formula & space group & measured & theory & volume [Å3/atom] \\
\hline
Ti3Ru6AlSi2 & Fddd & - & DFT (r2SCAN) & 13.4 \\
Pd4Sb & P-1 & - & DFT (r2SCAN) & 16.1 \\
VWSb & I4/mmm & - & DFT (r2SCAN) & 19.6 \\
Na2LiSi3B3 & P6_3/mcm, No. 193 & - & DFT (r2SCAN) & 15.2 \\
Ni6Ge3Sb & Pmc2_1, No. 26 & - & DFT (r2SCAN) & 13.2 \\
Hf2ReIr & Amm2, No. 38 & - & DFT (r2SCAN) & 17.9 \\
HgCd3Ta4O14 & R-3m, No. 166 & - & hybrid DFT (HSE06) & 12.8 \\
RhBe & Pm-3m & - & DFT (r2SCAN) & 10.6 \\
LaCo12B6 & R-3m, No. 166 & - & DFT (r2SCAN) & 10.0 \\
LuNi & Pm-3m & - & DFT (r2SCAN) & 17.6 \\
Cs2MgCl4 & Pnma & volume = 34.72 Å³/atom (diffraction) & r2SCAN+rVV10 & 33.3 \\
bismuth dioxide & C2/c, No. 15 & volume = 13.98 Å³/atom (diffraction) & DFT (r2SCAN) & 14.3 \\
BaSc31S32 & Pm, No. 6 & - & DFT (r2SCAN) & 19.0 \\
Sn3VMo3SbO16 & P2_1/m, No. 11 & - & DFT (r2SCAN) & 17.2 \\
K5Au3Hf4O12 & C2/m & - & DFT (r2SCAN) & 15.4 \\
hafnium diarsenide & P4/nmm, No. 129 & - & DFT (r2SCAN) & 18.8 \\